In₃GaP₂Sb₂ (Cm) was studied in SG4, where its mean atomic volume equals 28.1 Å3/atom.
Zr₂Ge (I4/mcm) was studied in HSE06, where its mean atomic volume equals 19.9 Å3/atom.
Within SevenNet-l3i5+D3(BJ) (machine-learned potential), In₄GaP₂Sb₃ (R3m) (+2% biaxial strain in the (0001) plane) is found to have a mean atomic volume of 30.5 Å3/atom.
Within HSE06, ordered Ta₅Mo₀.₅W₀.₅ (C2/m) is found to have a mean atomic volume of 17.6 Å3/atom.
Rh₅Sn₃ (Cmmm) was studied in HISS, where its mean atomic volume equals 15.6 Å3/atom.
BaLuO₆I (P312) was studied in MACE-MPA-0 (machine-learned potential), where its mean atomic volume equals 17.1 Å3/atom.
Within PBEsol, TiRhAg2Al8 (P422) is found to have a mean atomic volume of 16.9 Å3/atom.
Na₂SnCl₄F₂ (C2/m) was studied in PBEsol, where its mean atomic volume equals 21.4 Å3/atom.
Within HSE06, BaRh₂In (R3̄m) is found to have a mean atomic volume of 25.8 Å3/atom.
Within MS-B86bl, Pb₂C (I4̄m2) is found to have a mean atomic volume of 25.2 Å3/atom.
Within rSCAN, cadmium hexafluorozirconate (CdZrF₆) (Fm3̄m) (at 16 GPa) is found to have a mean atomic volume of 16.4 Å3/atom.
Within HSE06+D3(BJ), HfZr₂S₂Se₂Te₂ (Cm) is found to have a mean atomic volume of 24.8 Å3/atom.
SnSTe (R3̄m) was studied in HSE06+D3(BJ), where its mean atomic volume equals 25.4 Å3/atom.
Within PET-OMat-S (machine-learned potential), CrB-type ScGa is found to have a mean atomic volume of 20.2 Å3/atom. Experiment gives it a volume of 19.98 Å³/atom (diffraction).
Al₃P₂As (I4̄m2) (+1% biaxial strain in the (001) plane) was studied in PET-OMat-S (machine-learned potential), where its mean atomic volume equals 21.9 Å3/atom.
Within r2SCAN, Bi₂Se₂Te (Immm) is found to have a mean atomic volume of 34.7 Å3/atom. In the lab, Bi2Se2Te (R-3m) shows a volume of 29.43 Å³/atom (diffraction).
Within r²SCAN+D3(BJ), SbInSe₂Te (Cm) is found to have a mean atomic volume of 28.3 Å3/atom.
Within HSE06, AgCNS (Pnnm) (+0.75% biaxial strain in the (001) plane) is found to have a mean atomic volume of 22.3 Å3/atom. As measured, unstrained AgCNS (Pnnm) has a volume of 20.16 Å³/atom (diffraction).
BaGaH5 (P21) was studied in MACE-MPA-0+D3(BJ) (machine-learned potential), where its mean atomic volume equals 13.8 Å3/atom.
Ag₇Sn (Fm3̄m) was studied in PBEsol, where its mean atomic volume equals 17.3 Å3/atom.
Ge₃Si₆C (Cm) (+1.5% uniaxial strain along [001]) was studied in HISS, where its mean atomic volume equals 18.7 Å3/atom.
ordered Mo₀.₅W₀.₅Se₂ (P6̄m2) was studied in rVV10, where its mean atomic volume equals 21.4 Å3/atom.
Within PBEsol, Y₃Pt₂Ga (P4/mmm) is found to have a mean atomic volume of 21.1 Å3/atom.
Pt₄Cu (I4/m) was studied in MACE-MPA-0 (machine-learned potential), where its mean atomic volume equals 15.0 Å3/atom.